Calculated properties

[evGW0@r2SCAN] ZrGeO4 (I4_1md, no. 109): computed band gap = 4.2 eV
[optB88-vdW] tetradymite-type Sb2SeTe2 (R-3m): computed band gap = 0.0 eV; vs lab value: band gap 0.34 eV (296 K, optical transmission)